DFT results

Q: What does DFT-r2SCAN give for rhombohedral InCsI2 (R-3m)?
A: The volume is 50.5 Å³/atom.

Q: What does r²SCAN0 give for tetragonal NbSrNO2 (I4cm) (+0.5% uniaxial deformation along [110])?
A: The calculated band gap is 3.75 eV.
In experiments on unstrained NbSrNO2 (alloy, I4/mcm), the band gap is 1.9 eV (optical absorption edge).

Task: estimate the DFT-HSE06 result for rhombohedral WV2B6 (R-3m).
Answer: calculated band gap 0.00 eV

Q: What does vdW-DF-cx give for LaAl2B2 (P-3m1)?
A: The density of states within about 0.2 eV of the Fermi level is 0.485 states/eV per atom.

Q: What does DFT (LDA) give for rhombohedral LaH2Br (R-3m) (under 4.5 GPa) (remark: without LO-TO splitting)?
A: The highest zone-center phonon is 1201 cm-1.

Q: What does DFT-HSE06 give for Ba2SrRuSe6 (R-3) (remark: doubtful)?
A: The volume is 29.6 Å³/atom.

Q: What does HISS give for In5PAs2Sb2 (C2/m) (+6.75% shear strain between [001] and [010])?
A: The density of states within about 0.2 eV of the Fermi level is 0.335 states/eV per atom, the energy relative to the unstrained cell is 8.474 meV/atom and the shear stress is 1.552 GPa.

Q: What does DFT-PBEsol give for monoclinic AgIrTe4 (P2/m) (under 1 GPa) (remark: without LO-TO splitting)?
A: The highest zone-center phonon is 181 cm-1.

Q: What does SevenNet-l3i5 (machine-learned potential) give for tetragonal ordered Hf0.5Zr0.5SnAs (P4mm)?
A: The formation energy is -0.61 eV/atom.

Q: What does HSE06+BSE give for rhombohedral ordered In0.5Ga1.5O3 (R-3)?
A: The refractive index at 589 nm with excitons is 2.071.

Task: estimate the DFT-r2SCAN result for tetragonal Ga2YLa (P4/mmm).
Answer: calculated band gap 0.00 eV

Task: estimate the DFT-HSE06 result for rhombohedral lithium metaniobate (R3c) ((11-20) plane strained biaxially by -1%).
Answer: calculated smallest direct gap 5.141 eV, energy relative to the unstrained cell 1.702 meV/atom and mean in-plane stress, positive in tension -2.639 GPa
When unstrained LiNbO3 (R3c) is measured, the smallest direct gap is 3.8 eV (single crystal, optical absorption).

Task: estimate the PET-OMat-S (machine-learned potential) result for orthorhombic ZrTi2C3 (Immm).
Answer: formation energy -0.82 eV/atom

Q: What does DFT-PBEsol give for monoclinic RaS2 (C2/c) (under biaxial strain of +1.6% in the (001) plane, other dimensions fixed)?
A: The lowest optical phonon at the zone centre (negative if imaginary) is 49.60 cm⁻¹.

Q: What does DFT-r2SCAN give for tetragonal ordered Hf0.5Zr1.5Cu (P4mm)?
A: The volume is 19.1 Å³/atom.

Task: estimate the optB88-vdW result for orthorhombic ordered Mg0.5Zn0.5O (Pmmn) ((100) plane strained biaxially by +3%).
Answer: energy relative to the unstrained cell 18.52 meV/atom and mean in-plane stress, positive in tension 9.531 GPa